DFT results

Sr2Sn (space group Pnma) was studied in r2SCAN+rVV10, where its volume equals 38 Å³/atom. As measured, it has a volume of 37.95 Å³/atom (diffraction). Within r2SCAN+rVV10, Tl16Hg7TaTe16 (space group P1) is found to have a volume of 33 Å³/atom.